DFT results

Formula & Space group & System & Theory & Remark & Result & expt. \\
\hline
alpha-TeO2 & P41212 & uniaxial strain ε = +2.4% along [100] & DFT-PBEsol & without LO-TO splitting & top zone-centre optical mode 722 cm-1 & unstrained TeO2 (P43212): highest zone-centre phonon = 786 cm⁻¹ (single crystal, 85 K, Raman scattering) \\
tetragonal Ag1 Cu1 Mg1 Si1 Te4 & I-4 & in the unit cell of AgCuCdSiTe4 & DFT-r2SCAN & - & calculated E_g^dir 0.951 eV & - \\
trigonal Cd1 Pb1 S1 Se1 & P3m1 & - & WC & - & calculated band gap 1.27 eV & - \\
tetragonal As2 O3 & P-421c & - & DFT-PBEsol & - & frequency of the lowest Γ-point optical mode (negative values denote imaginary frequencies) 18.91 cm-1; relative permittivity ε_r (electronic contribution, averaged over directions) 3.921; static refractive index n(0) averaged over directions 1.980; birefringence Δn (n_e − n_o) 0.290 & As2 O3 (claudetite, P21/c): size of the birefringence = 0.14 (greatest minus least index); As2 O3 (phase not stated): refractive index = 1.755 (at 589 nm, 3-coordinate polymorph) \\
monoclinic ordered SrSn0.5Si0.5O3 & P21 & - & r²SCAN+rVV10 & - & m_e* 0.46 m_0 & - \\
Ba2AlTaO6 & Fm-3m & +1.5% uniaxial strain along [001] & PET-OMAD-S+D3(BJ) (machine-learned potential) & - & orientation-averaged phonon thermal conductivity at 300 K 9.170 W m-1 K-1; κ_L perpendicular to c at 300 K 9.374 W m-1 K-1; c-axis lattice thermal conductivity at 300 K 8.763 W m-1 K-1; average lattice thermal conductivity of the isotopically pure crystal at 300 K 9.209 W m-1 K-1 & - \\
tetragonal Cd2 Cu1 In1 S4 & I-42m & - & DFT-r2SCAN & - & m_e* 0.11 m_0 & - \\
rhombohedral Cu3 Nb1 Se3 Te1 & R3m & - & DFT-r2SCAN & - & static dielectric constant κ 7.7 & - \\
rhombohedral Pb1 Sn1 Te2 & R3m & uniaxial strain ε = +1.2% along [1-100] & DFT-HSE06 & without LO-TO splitting & top zone-centre optical mode 138 cm-1 & unstrained Pb0.5Sn0.5Te (alloy, cubic rocksalt, Fm-3m): highest zone-centre phonon = 29.04 cm⁻¹ (5 K, inelastic neutron scattering) \\
double perovskite La2FeCoO6 & R-3 & - & DFT-r2SCAN & doubtful & harmonic mean of the directional hole effective masses 3.416 m_0 & - \\
tetragonal Al3 As2 Sb1 & I-4m2 & +1.5% equibiaxial strain in (110) & DFT-r2SCAN & - & frequency of the lowest Γ-point optical mode (negative values denote imaginary frequencies) 78.05 cm-1; orientation-averaged phonon thermal conductivity at 300 K 46.47 W m-1 K-1; κ_L perpendicular to c at 300 K 53.05 W m-1 K-1; average lattice thermal conductivity of the isotopically pure crystal at 300 K 47.51 W m-1 K-1 & - \\
hexagonal Ge1 Rh1 Sc1 & P-62m & - & DFT (LDA) & - & density of states within about 0.2 eV of the Fermi energy 0.422 states/eV per atom & - \\
Ga7P2As3Sb2 & R3m & - & DFT-PBEsol & - & G_Hill 38.01 GPa; polycrystalline Young's modulus (Hill) 95.53 GPa; stiffness matrix element C11 119.8 GPa; stiffness matrix element C12 42.20 GPa; stiffness matrix element C13 32.41 GPa; stiffness matrix element C33 135.2 GPa & - \\
trigonal ordered K0.5Li0.5BeSb & P-3m1 & - & PET-MAD-S 1.6 (machine-learned potential) & - & cell volume per atom 21.8 Å³/atom & - \\
trigonal ordered MoS0.75Se0.25Te & P3m1 & -1.6% equibiaxial strain in (0001) & r²SCAN+rVV10 & - & out-of-plane strain normal to (0001) 0.760 % & - \\
CuZnGa & P-62m & - & PET-OMat-S (machine-learned potential) & - & cell volume per atom 14.5 Å³/atom & - \\
orthorhombic Ba2 Ge1 S4 & Ama2 & in the unit cell of Ba2SiS4 & DFT-HSE06 & - & calculated band gap 3.70 eV & - \\
hexagonal Cu1 Hf1 Sn1 & P63mc & uniaxial strain ε = +1% along [1-100] & DFT-r2SCAN & without LO-TO splitting & top zone-centre optical mode 207 cm-1 & - \\
2H-SiC & - & strained +4.5% in shear between [1-100] and [11-20] & DFT-PBEsol & - & calculated E_g^dir 3.688 eV & unstrained SiC (cubic, F-43m): smallest direct gap = 6.0 eV (300 K) \\
orthorhombic ordered HfGe0.5Si0.5O4 & Cmm2 & - & DFT-HSE06 & - & formation energy from the elements -2.88 eV atom⁻¹ & - \\
cubic Mo1 Zn4 & Im-3m & - & DFT-PBEsol & without LO-TO splitting & top zone-centre optical mode 287 cm-1 & - \\
tetragonal Al2 In1 N3 & I-4m2 & uniaxial strain ε = +3% along [110] & r²SCAN+D4 & - & cell volume per atom 12.0 Å³/atom & - \\
monoclinic Ni1 Si1 V1 & C2/m & in the unit cell of TaNiSi & DFT-PBEsol & - & intrinsic resistivity at 300 K 61.2 μΩ cm & - \\
LiCdTeI & R3m & - & PBEsol+D3(BJ) & - & m_e* 0.13 m_0 & - \\